HSE06 hybrid DFT gives orthorhombic GeO₄Sn (space group Pmmm) a lattice constant a of 3.032 Å, a lattice constant b of 6.487 Å, a lattice constant c of 6.532 Å, a density of 6.601 g/cm³, a mean distance to the nearest neighbour of 1.941 Å and a shortest distance between two atoms of 1.889 Å.
optPBE-vdW predicts that a (11-20)-oriented surface of trigonal MgSSe₂Zn₂ (space group P3m1) (4.0 Å film) has a calculated band gap of 2.51 eV.
GGA-PBEsol predicts that trigonal Sc₃YZn₈ (space group P3m1) has a density of states within about 0.4 eV of the Fermi level of 0.818 states/eV per atom.
HSEsol predicts that a sheet of rhombohedral PS₃Sn (space group R-3) (1 layer) has an electron affinity of 3.96 eV.
HSE06 hybrid DFT predicts that Mg5Zn3O8 (space group F222) has a calculated widest gap near the Fermi level of 4.549 eV and a calculated gap between filled and empty levels of 4.549 eV.
mTASK predicts that a sheet of monoclinic InSSb (space group C2/m) (4 layers) has an ionization energy of 5.17 eV.
r2SCAN meta-GGA predicts that ZrB12 (space group Fm-3m) has a lattice constant a of 7.392 Å, a density of 3.634 g/cm³, a mean distance to the nearest neighbour of 1.762 Å and a shortest distance between two atoms of 1.681 Å. In experiments on it, a = 7.408 Å and the density is 3.609 g/cm³ (X-ray density).
GGA-PBEsol predicts that the (0001) surface of Co2Se3 (space group R-3c) (5.2 Å film) has a surface energy of 0.79 J/m2.
DFT-LDA gives a platinum-on-nickel substitution in rhombohedral F₆NiPd (space group R-3) (1 in 4) (remark: doubtful: it includes the strain energy of another functional's geometry) a substitution energy of 2.00 eV.
GGA-PBEsol gives cubic AsRh₄Sb₃Zr₄ (space group P-43m) a birefringence (extraordinary less ordinary index) of 0.000.
r2SCAN meta-GGA predicts that a nickel-on-molybdenum substitution in scheelite-type MoO₄Sr (space group I4₁/a) (1 in 4) has a net spin moment of the cell of 4 μB and a largest spin moment on one atom of 1.477 μB.
vdW-DF2 predicts that a (11-20)-oriented surface of rhombohedral BeCd₂S₄Zn (space group R3m) (3.8 Å film) has an electron affinity of 4.17 eV.
HISS+SOC predicts that a (001)-oriented surface of orthorhombic Cs₃FH₂ (space group Immm) (19.6 Å film) has an electron affinity of 0.60 eV.
HSE06 hybrid DFT gives the (010) surface of La3Co2Ge4 (space group C2/m) (4.2 Å film) a calculated band gap of 0.00 eV.
r2SCAN meta-GGA predicts that a neutral oxygen interstitial in rhombohedral AlLa₂O₆Sc (space group R3) (30-atom cell, from the pure elements) has a formation energy of 0.37 eV.
HSE06 hybrid DFT gives Sc4TiSb5 (space group I4/mmm) (remark: doubtful: it includes the strain energy of another functional's geometry) a formation energy of -0.97 eV/atom.
HSE06 hybrid DFT gives orthorhombic Ca₂MnO₄ (space group Pbam) a volume of 11.7 Å³/atom.
HSE06 hybrid DFT predicts that a neutral indium-on-lanthanum antisite defect in tetragonal AuIn₅La (space group P4/mmm) (28-atom cell, from the pure elements) (remark: doubtful: it includes the strain energy of another functional's geometry) has a formation energy of 2.77 eV.
r2SCAN+D3(BJ) predicts that the (110) surface of TiPdSi (space group Pnma) (6.4 Å film) (remark: doubtful: it includes the strain energy of another functional's geometry) has a surface energy of 2.61 J/m2.
HSE06 hybrid DFT predicts that a neutral silicon-on-titanium antisite defect (next to 3 Ni, 7 Si and 2 Ti) in monoclinic HfNi₃Si₅Ti₃ (space group Pm) (24-atom cell) (remark: doubtful: a label or description may not fit the structure that was computed) has a density of states within about 0.4 eV of the Fermi level of 0.396 states/eV per atom.
r2SCAN meta-GGA gives a neutral bismuth-on-palladium antisite defect (site 1 of 3) in tetragonal BiIn₂Pd₈ (space group P4/mmm) (33-atom cell) a mean outward shift of the defect site's first shell of neighbours of 0.079 Å and a largest shift of a host atom of 0.262 Å.
HSE06+D3(BJ) gives a chlorine-on-sulfur substitution in trigonal PdSSe (space group P3m1) (1 in 9) (remark: doubtful: it includes the strain energy of another functional's geometry) a substitution energy of 0.11 eV.
MS1 predicts that Br substituting for Se in KLi2SbSe4 (space group I-42m) (1 in 16) (remark: doubtful: it includes the strain energy of another functional's geometry) has a substitution energy of -0.19 eV.
DFT-LDA predicts that orthorhombic Cd₂HgS₂Se (space group Cmc2₁) has a mean electron effective mass of 0.06 m_e.
r2SCAN+D3(BJ)-ATM gives the (100) surface of Ra2TeF2 (space group I4/mmm) (6.6 Å film) a work function of 2.79 eV.
r2SCAN+D3(BJ) predicts that a sheet of monoclinic HfSe₆TaTi (space group Cm) (2 layers) has a cleavage energy of 0.43 J/m2.
PET-OMat-S (machine-learned potential) gives Ca3Ag2AuPSb2 (space group Amm2) a highest zone-centre vibration of the computed cell of 244.5 cm⁻¹.
GGA-PBEsol gives IrPt4Ni5 (space group P4/mmm) a formation energy of -0.06 eV/atom.
GGA-PBEsol predicts that a (11-20)-oriented surface of hexagonal MoRu₇ (space group P-6m2) (5.4 Å film) has a density of states within about 0.2 eV of the Fermi level of 1.408 states/eV per atom.
GGA-PBEsol gives Y2NiF8 (space group C2/m) a largest spin moment on one atom of 1.677 μB.
r2SCAN+SOC predicts that Cd substituting for Cu in RbCu4Se3 (space group P4/mmm) (1 in 16) (remark: doubtful: it includes the strain energy of another functional's geometry) has a substitution energy of -0.42 eV.
GGA-PBEsol predicts that the (110) surface of Nb4Ru5Ni (space group C2/m) (8.0 Å film) has a work function of 4.18 eV.